L10 FeNi by GGA-PBEsol → volume per atom 11 Å³ per atom [experimental value: volume = 11.49 Å³/atom (diffraction)]
PbZnTe2 (R3m), sheet, 2 layers by MACE-MPA-0+D3(BJ) (machine-learned potential) → energy of cleavage 0.3 J m⁻²
SiSn (P4322), (001) surface, 4.5 Å film, hydrogen-capped by r²SCAN → conduction band minimum below the vacuum level 3.1 eV
Pt8Cu (I4/mmm), neutral Cu_Pt (next to 2 Cu and 10 Pt), 27-atom host supercell, Pt-rich regime by r2SCAN+SOC (remark: doubtful: it includes the strain energy of another functional's geometry) → formation enthalpy 0.2 eV
Cu2InAlO4 (Pmma), Pb_Cu (site 1 of 2), site fraction 1/8 by HSE (remark: doubtful: a missing or small moment may come from starting with too little spin, or none) → calculated maximum gap around the Fermi energy 1.102 eV, calculated ε(lowest unoccupied) − ε(highest occupied) 0.000 eV
Pt5Ag3 (Cmmm), Li_Ag (next to 2 Ag and 10 Pt), 8.33% Li doping by GGA-PBEsol → D(E) averaged from about 0.4 eV below to about 0.4 eV above EF 0.840 states/eV per atom
Hf3Si2 (P4/mbm), Cd_Hf (4-fold site), 16.7% Cd doping by r²SCAN → lattice parameter along the a axis 6.913 Å, unit-cell edge length c 3.721 Å, average nearest-neighbor distance at the 4-coordinate dopant site 2.810 Å, ΔV/V (per-atom volumes) -0.854 %
Sc2PdAg (P4/mmm), neutral V_Ag, 32-atom supercell by r²SCAN → D(E) averaged from about 0.4 eV below to about 0.4 eV above EF 0.772 states/eV per atom
FeSeS (P2_13), neutral V_Se, 24-atom supercell by rMS-RPBEl → total spin magnetic moment of the cell 6 Bohr magnetons, max. atomic spin moment ms 2.015 Bohr magnetons
Mg6Sn5Bi (C2/m), Zn substituting for Sn (site 3 of 3), 1 in 10 by optB86b-vdW (remark: doubtful: it includes the strain energy of another functional's geometry) → substitutional energy 0.3 eV
SrPdSb (P6_3/mmc), Pb_Sb, site fraction 1/8 by r²SCAN → lattice parameter along the a axis 4.567 Å, unit-cell edge length c 9.113 Å, average nearest-neighbor distance at the 3-coordinate dopant site 2.652 Å, ΔV/V (per-atom volumes) 0.279 %
TaNb3W2C3 (P3m1), neutral Nb_Ta, 36-atom supercell by HSE12 → D(E) averaged from about 0.4 eV below to about 0.4 eV above EF 0.283 states/eV per atom
Rb2BaO2 (C2/m), Y substituting for Ba, 1 in 7 by HSE → calculated maximum gap around the Fermi energy 0.451 eV, calculated ε(lowest unoccupied) − ε(highest occupied) 0.000 eV
Pb5SnTe6 (P-3m1), Bi_Pb (site 1 of 3), site fraction 1/15 by MACE-MPA-0 (machine-learned potential) → substitutional energy 0.4 eV
InCu3Ga4O8 (Pmm2), neutral O vacancy (site 4 of 4), 32-atom cell by r²SCAN → mean radial shift ⟨Δr⟩ of the defect's first neighbours (negative if inward) 0.047 Å, largest displacement of a host atom 0.173 Å
Zr6RhSb2 (P31m), neutral V_Zr (13-fold site), 27-atom supercell by r2SCAN+SOC → D(E) averaged from about 0.4 eV below to about 0.4 eV above EF 0.874 states/eV per atom
LaIr2GeSi (100) (I4mm), film thickness 12.4 Å by HISS → E_vac − EF 4.4 eV
Tl2TiCl2Br4 (C2/m) by HSE → shortest interatomic distance 2.308 Å
ScPd, (110) film, t ≈ 9 Å, outermost Sc atoms replaced with Zr by GGA-PBEsol → mean nearest-neighbour distance 2.659 Å, thickness excluding van der Waals radii 8.126 Å, minimum distance d_min from a substitution site to any atom in the rest of the slab 2.613 Å
LaYNi2Ge4 (C2), Sb_Ge (site 1 of 4), site fraction 1/16 by PET-OMat-S (machine-learned potential) → substitutional energy 0.4 eV
Ta3NbC5 (Cm) by r²SCAN → D(E) averaged from about 0.4 eV below to about 0.4 eV above EF 0.338 states/eV per atom, mixing energy relative to Ta4C5 and Nb4C5 in the I4/m structure 0.221 meV/atom
MgZr3 (Pmmn), neutral Mg_Zr (site 2 of 2), 32-atom supercell by HISS → D(E) averaged from about 0.4 eV below to about 0.4 eV above EF 0.742 states/eV per atom
Ni4Al (C2/m), Si_Al, site fraction 1/6 by r2SCAN+rVV10 → D(E) averaged from about 0.4 eV below to about 0.4 eV above EF 1.237 states/eV per atom
LaOH (R-3m), neutral V_H, 24-atom supercell by DD-r2SCANH → calculated maximum gap around the Fermi energy 2.676 eV, calculated ε(lowest unoccupied) − ε(highest occupied) 1.951 eV, total spin magnetic moment of the cell 1 Bohr magnetons, max. atomic spin moment ms 0.043 Bohr magnetons
MgZnCo4S8 (F-43m), neutral Cu_i, 28-atom supercell by GGA-PBEsol → calculated maximum gap around the Fermi energy 0.267 eV, calculated ε(lowest unoccupied) − ε(highest occupied) 0.000 eV
trinickel aluminide (100) (Pmmn), film thickness 6.1 Å by MS-PBEl → calculated E_gap 0.0 eV [experimental value: bulk Ni3Al (Cu3Au type, Pm-3m): band gap = 0 eV (a metal, no gap)]
In4Ga3Te6Se (P-1) by HSE → D(E) averaged from about 0.4 eV below to about 0.4 eV above EF 0.402 states/eV per atom
V7Ge (Pm-3), Si_Ge, site fraction 1/4 by LDA → D(E) averaged from about 0.4 eV below to about 0.4 eV above EF 1.064 states/eV per atom
ZrMnPt2, (100) film, about 8 Å thick, with Ti for the outermost Mn by GGA-PBEsol (remark: doubtful) → net magnetic moment μ 0.3 μB per atom
L12 PtNi3, Ga_Ni, site fraction 1/24 by SCAN+rVV10 (remark: doubtful: it includes the strain energy of another functional's geometry) → substitutional energy -1.1 eV
AgInTe2 (I-42d), Rh substituting for Ag, 1 in 10 by DD-r2SCANH (remark: doubtful: the k-mesh, or the interpolation on it, may be too coarse) → total spin magnetic moment of the cell 4 Bohr magnetons, max. atomic spin moment ms 1.484 Bohr magnetons
La2C2N4O (C2/c), Sr_La, site fraction 1/8 by PET-OMAD-S (machine-learned potential) → substitutional energy 0.3 eV